crystal & symmetry & case & experiment & theory & remark & result \\
\hline
monoclinic Al₂TiV₂O₁₀ & P2₁/m, No. 11 & - & - & r²SCAN+U & - & bulk modulus B 138 GPa \\
hexagonal Pd₂Te₃ & P6₃/mmc, No. 194 & - & - & rev-vdW-DF2 & - & volume per atom 23.5 Å3/atom \\
monoclinic Rb₄PbTiO₆ & C2/m, No. 12 & - & - & r²SCAN+U & - & formation energy -2.01 eV atom⁻¹ \\
wurtzite lithium fluoride & - & - & - & DD-r²SCANH & - & DD-r²SCANH Eg(min. direct) − Eg(fundamental) 0.00 eV \\
Pb4CuSe4I & P3m1 & wavelength: 248 & - & HSE06 with independent particles & - & α_HSE06(248 nm) 129.62 per μm; ion-clamped IPA dielectric constant computed on HSE06 bands 12.71 \\
rhombohedral ordered GeTe₀.₇₅Se₀.₂₅ & R3m, No. 160 & - & - & r²SCAN+rVV10 & - & volume per atom 26.4 Å3/atom \\
tetragonal CaMnBi₂ & P4/nmm, No. 129 & - & volume = 28.05 Å³/atom (diffraction) & r²SCAN+rVV10 & - & volume per atom 27.7 Å3/atom \\
Nb3W2S10 & P-3m1 & - & - & r²SCAN, for the best-conducting or the mean polarisation & above a zero of ε1 at 1.36 eV that is too damped to count & lowest plasmon energy ħω_p (highest-conductivity or averaged polarization) 21.59 eV \\
cubic Fe₃Pt (221) & Pm3̄n, No. 223 & - & - & r2SCAN & - & surface formation energy 2.34 J/m² \\
monoclinic potassium metaniobate & Cc, No. 9 & - & - & r2SCAN & - & calculated energy band gap 3.82 eV \\
orthorhombic FeAlTiO₅ & Cmc2₁, No. 36 & - & - & Boltzmann equation in r²SCAN+U & without scattering by spins & ratio of maximum to minimum directional lattice thermal conductivity at room temperature from the Boltzmann transport equation with r2SCAN+U 1.26; lattice thermal conductivity along the least conductive direction at room temperature (BTE, r2SCAN+U) 9.63 W/m·K; average lattice thermal conductivity at room temperature from the Boltzmann transport equation with r2SCAN+U 10.63 W/m·K \\
PtSnS & P213 & (210) surface & - & r2SCAN & - & surface formation energy 1.06 J/m² \\
monoclinic Y₄Bi₃O₆F₉ & Pc, No. 7 & - & - & r2SCAN & - & formation energy -3.32 eV atom⁻¹ \\
orthorhombic CaSbS₂F & Pca2₁, No. 29 & - & - & r2SCAN & - & ion-clamped dielectric constant (r²SCAN) 9.00 \\
Y2O2S & P63/mmc & - & - & r2SCAN & - & bulk modulus B 127 GPa \\
rhombohedral diantimony triselenide & - & - & Sb2Se3 (Pnma): volume = 26.92 Å³/atom (diffraction) & r²SCAN+rVV10 & - & volume per atom 27.2 Å3/atom \\